DFT results

triclinic Sr39LaCu15CdO64 (P1, No. 1) / r2SCAN+U / E_form -2.32 eV per atom
tetragonal TlCu2Te2 (I4/mmm, No. 139) / DFT-r2SCAN / E_form -0.19 eV per atom [lab value: formation enthalpy -94.3 kJ/mol (298 K, EMF)]
rhombohedral boron monosulfide (R3m, No. 160) / HSE06+D3 / E_form -0.50 eV per atom
CdIn2SnN4 (I-4) / r2SCAN+rVV10 / E_form -0.03 eV per atom
orthorhombic Sr2FeScO5 (Pmc2_1, No. 26) / r2SCAN+U / E_form -3.00 eV per atom
monoclinic LiMgZn2GaO5 (C2, No. 5) / DFT-r2SCAN / E_form -2.10 eV per atom
rhombohedral TiNbC2 (R-3m, No. 166) / DFT-r2SCAN / E_form -0.84 eV per atom
hexagonal CsTi12Mo3C12O6 (P-62m, No. 189) / DFT-r2SCAN / E_form -1.48 eV per atom
trigonal Ta3V4C5As3 (P3m1, No. 156) / DFT-r2SCAN / E_form -0.57 eV per atom
orthorhombic aluminum tetraoxycarbide (Cmc2_1, No. 36) / DFT-r2SCAN / E_form -2.49 eV per atom [lab value: formation enthalpy -2303 kJ/mol, or -2.652 eV/atom (powder, 298.15 K, vapour pressure measurements)]
TiV(PO4)3 (R-3) / r2SCAN+U+rVV10 / E_form -2.56 eV per atom
triclinic Ag23Au(BO4)(AsO4)7 (P1, No. 1) / DFT-r2SCAN / E_form -0.75 eV per atom
orthorhombic neodymium iridate (Imm2, No. 44) / DFT-r2SCAN / E_form -2.15 eV per atom
Co19Ir5 (P-6m2) / DFT-r2SCAN / E_form 0.02 eV per atom
rhombohedral Na2Ta3B8 (R-3m, No. 166) / DFT-r2SCAN / E_form -0.50 eV per atom
RuP4O11 (P-1) / r2SCAN+rVV10 / E_form -1.97 eV per atom
Fe2CoIr (Fm-3m) / DFT-r2SCAN / E_form -0.19 eV per atom
rhombohedral LaCd3PSe3 (R3m, No. 160) / r2SCAN+rVV10 / E_form -1.02 eV per atom
tetragonal NaLi2Ti4Nb4Ga9 (P4/nmm, No. 129) / r2SCAN+rVV10 / E_form -0.37 eV per atom
monoclinic BeAl4B2O10 (Pc, No. 7), NM calculation / DFT-r2SCAN / E_form -3.03 eV per atom
monoclinic arsenic trioxide / DFT-r2SCAN / E_form -1.26 eV per atom [lab value: formation enthalpy -1309.6 kJ/mol for As4O6, or -1.3573 eV/atom (monoclinic, 298 K)]
Mn3Al2B4 (Immm) / DFT-r2SCAN / E_form -0.31 eV per atom
rhombohedral ScInSe2 (R-3m, No. 166) / HSE06+D3 / E_form -1.36 eV per atom
rhombohedral Ag4TiGe3Te8 (R-3m, No. 166) / DFT-r2SCAN / E_form -0.15 eV per atom